{"compound": "beta-LiAl", "space_group": "Fd-3m", "method": "vdW-DF-cx", "unit-cell parameter a [Å]": 6.363, "observed": "a = 6.38 Å (δ (B32))"}
{"compound": "Ba3GeS5", "space_group": "Pnma", "method": "PBE", "unit-cell parameter a [Å]": 12.152, "lattice constant b [Å]": 9.611, "cell length c [Å]": 8.737, "observed": "a = 12.053, b = 9.55, c = 8.598 Å (296 K, diffraction, on the paper's own axes)"}
{"compound": "cubic KTaO3", "method": "PBE0", "unit-cell parameter a [Å]": 3.986, "observed": "a = 3.99 Å (perovskite, cubic perovskite cell)"}
{"compound": "CaAl4O7", "space_group": "C2/c", "method": "LDA", "unit-cell parameter a [Å]": 12.766, "lattice constant b [Å]": 8.815, "cell length c [Å]": 5.383, "β [deg]": 107.30, "observed": "a = 12.894, b = 8.89, c = 5.449 Å (powder, X-ray diffraction, on the paper's own axes)"}
{"compound": "perovskite NaMnF3", "method": "rVV10", "unit-cell parameter a [Å]": 5.777, "lattice constant b [Å]": 8.008, "cell length c [Å]": 5.533, "observed": "a = 5.747, b = 8.004, c = 5.548 Å (diffraction, on the paper's own axes)"}
{"compound": "NaIn(TeO3)2", "space_group": "Pbca", "method": "vdW-DF2", "unit-cell parameter a [Å]": 8.545, "lattice constant b [Å]": 14.147, "cell length c [Å]": 10.889, "observed": "a = 8.265, b = 13.568, c = 10.673 Å (298 K, diffraction, on the paper's own axes)"}
{"compound": "K3Cr2P3S12", "space_group": "P2_1/c", "method": "PBE+D3", "remark": "it relaxed far from the starting structure", "unit-cell parameter a [Å]": 9.606, "lattice constant b [Å]": 11.859, "cell length c [Å]": 19.077, "β [deg]": 113.09}
{"compound": "rutile CrO2", "method": "HSE06", "unit-cell parameter a [Å]": 4.368, "cell length c [Å]": 2.922, "observed": "a = 4.421, c = 2.916 Å (rutile)"}
{"compound": "Cr2SiO4", "space_group": "Fddd", "method": "BEEF-vdW", "unit-cell parameter a [Å]": 5.749, "lattice constant b [Å]": 9.936, "cell length c [Å]": 11.201, "observed": "a = 5.7, b = 9.585, c = 11.165 Å (diffraction, on the paper's own axes)"}
{"compound": "LuFe2O4", "space_group": "R-3m", "method": "optB88-vdW", "unit-cell parameter a [Å]": 3.415, "cell length c [Å]": 25.249, "observed": "a = 3.44, c = 25.3 Å (rhombohedral layered, 300 K, hexagonal setting, diffraction)"}
{"compound": "Ba3NiTa2O9", "space_group": "P-3m1", "method": "B3LYP", "unit-cell parameter a [Å]": 5.817, "cell length c [Å]": 7.157, "observed": "a = 5.755, c = 7.075 Å (1:2 ordered hexagonal perovskite)"}
{"compound": "antifluorite K2Te", "method": "LAK", "unit-cell parameter a [Å]": 8.178, "observed": "a = 8.233 Å (anti-fluorite)"}